Simulation summary

SrAl4 (I4/mmm); DFT (PBE); lattice constant a: 4.464 Å; lattice constant c: 11.25 Å; density: 2.897 g/cm³; mean distance to the nearest neighbour: 2.807 Å [measured: a = 4.462 Å (BaAl4 type), density = 2.948 g/cm³ (X-ray density)]
InGaSe2, sheet; DFT (PBE); lattice constant a: 6.831 Å; mean distance to the nearest neighbour: 2.532 Å; height between the outermost atoms: 5.117 Å
Li2HfWO6 (No. 146); DFT (PBE); lattice constant a: 5.216 Å; lattice constant c: 13.97 Å; density: 7.150 g/cm³; mean distance to the nearest neighbour: 1.967 Å
Sm4V4Pd8C (No. 123); DFT (PBE); lattice constant a: 4.156 Å; lattice constant c: 17.84 Å
YbC6 (No. 194); DFT (PBEsol); lattice constant a: 4.324 Å; density: 5.765 g/cm³; mean distance to the nearest neighbour: 1.609 Å; shortest distance from Yb to its first shell of neighbours: 2.614 Å; longest distance from Yb to its first shell of neighbours: 2.614 Å [measured: a = 4.32, c = 9.14 Å (stage-1 graphite intercalation compound, A-alpha-A-beta stacking)]
NiCu (No. 12); DFT (PBE); lattice constant a: 8.333 Å; lattice constant b: 2.516 Å; lattice constant c: 4.382 Å; density: 8.972 g/cm³; mean distance to the nearest neighbour: 2.477 Å; β of the conventional cell: 99.96 °
TaNbVN3 (Pm); DFT (r2SCAN); lattice constant a: 4.988 Å; lattice constant b: 2.893 Å; lattice constant c: 8.434 Å; density: 10.01 g/cm³; mean distance to the nearest neighbour: 2.159 Å; β of the conventional cell: 90.01 °
BaSrMg4Bi4 (No. 164), +2.4% uniaxial strain along [1-100]; DFT (PBE); lattice constant a: 4.967 Å; lattice constant c: 16.27 Å; density: 5.614 g/cm³; mean distance to the nearest neighbour: 3.091 Å; shortest distance from Ba to its first shell of neighbours: 3.593 Å; longest distance from Ba to its first shell of neighbours: 3.618 Å
Sr2MoVO6 (No. 42); PBE+U; lattice constant a: 7.948 Å; lattice constant b: 8.002 Å; lattice constant c: 16.06 Å
Ba2CuTe3 (P-6); DFT (r2SCAN); lattice constant a: 8.060 Å; lattice constant c: 5.183 Å; density: 4.106 g/cm³; mean distance to the nearest neighbour: 2.803 Å
wurtzite GaN, at 2.5 GPa; DFT (PBE); lattice constant a: 3.204 Å; lattice constant c: 5.219 Å; density: 5.994 g/cm³; mean distance to the nearest neighbour: 1.958 Å; shortest distance from N to its first shell of neighbours: 1.958 Å; longest distance from N to its first shell of neighbours: 1.966 Å [measured: GaN (hexagonal, P63mc) at ambient pressure: a = 3.19, c = 5.177 Å (polycrystal, powder X-ray diffraction); GaN (wurtzite, P63mc) at ambient pressure: density = 6.15 g/cm³ (300 K)]
K2TiMoO6 (No. 123), at 5 GPa; DFT (r2SCAN); lattice constant a: 3.876 Å; lattice constant c: 7.824 Å; density: 4.493 g/cm³; mean distance to the nearest neighbour: 2.067 Å; shortest distance from O to its first shell of neighbours: 1.861 Å; longest distance from O to its first shell of neighbours: 2.051 Å
Ge5Si3 (No. 6); DFT (PBEsol); lattice constant a: 6.479 Å; lattice constant b: 3.923 Å; lattice constant c: 6.793 Å; density: 4.303 g/cm³; mean distance to the nearest neighbour: 2.399 Å; β of the conventional cell: 90.01 °
LaSb5O12 (No. 166), +1% biaxial strain in the (0001) plane; DFT (PBEsol); lattice constant a: 7.382 Å; lattice constant c: 16.36 Å; density: 6.065 g/cm³; mean distance to the nearest neighbour: 2.031 Å; shortest distance from O to its first shell of neighbours: 1.986 Å; longest distance from O to its first shell of neighbours: 2.001 Å [measured: unstrained LaSb5O12 (R-3m): a = 7.271, c = 16.467 Å (293 K, diffraction)]
Co3Ni2Cu3Al8 (No. 25); DFT (PBEsol); lattice constant a: 2.865 Å; lattice constant b: 5.771 Å; lattice constant c: 11.59 Å; density: 6.073 g/cm³; mean distance to the nearest neighbour: 2.468 Å; shortest distance from Ni to its first shell of neighbours: 2.455 Å
NiCu3Al4 (No. 47), +1.2% uniaxial strain along [100]; DFT (PBEsol); lattice constant a: 2.927 Å; lattice constant b: 4.153 Å; lattice constant c: 8.286 Å; density: 5.889 g/cm³; mean distance to the nearest neighbour: 2.513 Å; shortest distance from Al to its first shell of neighbours: 2.479 Å
InAuNiSn (No. 156); DFT (PBE); lattice constant a: 4.205 Å; lattice constant c: 5.292 Å; density: 10.02 g/cm³; mean distance to the nearest neighbour: 2.657 Å
Zn3S2Se (P3m1), at 6 GPa; DFT (PBEsol); lattice constant a: 3.766 Å; lattice constant c: 9.234 Å; density: 4.968 g/cm³; mean distance to the nearest neighbour: 2.285 Å; shortest distance from S to its first shell of neighbours: 2.260 Å; longest distance from S to its first shell of neighbours: 2.287 Å
In6GaTe6Se (No. 160); DFT (PBEsol); lattice constant a: 4.290 Å; lattice constant c: 73.60 Å; density: 6.809 g/cm³; mean distance to the nearest neighbour: 3.014 Å; shortest distance from Se to its first shell of neighbours: 2.880 Å; longest distance from Se to its first shell of neighbours: 2.881 Å
V7PbO12 (No. 12); PBE+U; lattice constant a: 10.69 Å; lattice constant b: 7.631 Å; lattice constant c: 7.605 Å; β of the conventional cell: 134.5 °
KLaNbRuO6 (No. 216); DFT (PBEsol); lattice constant a: 7.886 Å; density: 6.339 g/cm³; mean distance to the nearest neighbour: 2.131 Å; shortest distance from Nb to its first shell of neighbours: 1.966 Å; longest distance from Nb to its first shell of neighbours: 1.966 Å
HfSi3C4 (No. 156), at 1.5 GPa; DFT (PBE); lattice constant a: 3.202 Å; lattice constant c: 10.63 Å; density: 5.466 g/cm³; mean distance to the nearest neighbour: 1.925 Å; shortest distance from C to its first shell of neighbours: 1.857 Å; longest distance from C to its first shell of neighbours: 2.072 Å
cubic SrHfO3 (Pm-3m), at 2 GPa; DFT (PBE); lattice constant a: 4.122 Å; density: 7.447 g/cm³; mean distance to the nearest neighbour: 2.232 Å; shortest distance from Hf to its first shell of neighbours: 2.061 Å; longest distance from Hf to its first shell of neighbours: 2.061 Å; change in volume: -1.188 % [measured: SrHfO3 (perovskite) at ambient pressure: density = 7.74 g/cm³ (from unit-cell volume); SrHfO3 (perovskite, Pm-3m) at ambient pressure: a = 4.08 Å (cubic perovskite cell)]
wurtzite CdTe, +1.6% biaxial strain in the (0001) plane; DFT (PBEsol); lattice constant a: 4.642 Å; lattice constant c: 7.402 Å; density: 5.771 g/cm³; mean distance to the nearest neighbour: 2.813 Å; shortest distance from Cd to its first shell of neighbours: 2.813 Å; longest distance from Cd to its first shell of neighbours: 2.823 Å [measured: unstrained CdTe (P63mc): a = 4.57, c = 7.47 Å; unstrained CdTe (wurtzite, P63mc): density = 5.9 g/cm³ (300 K)]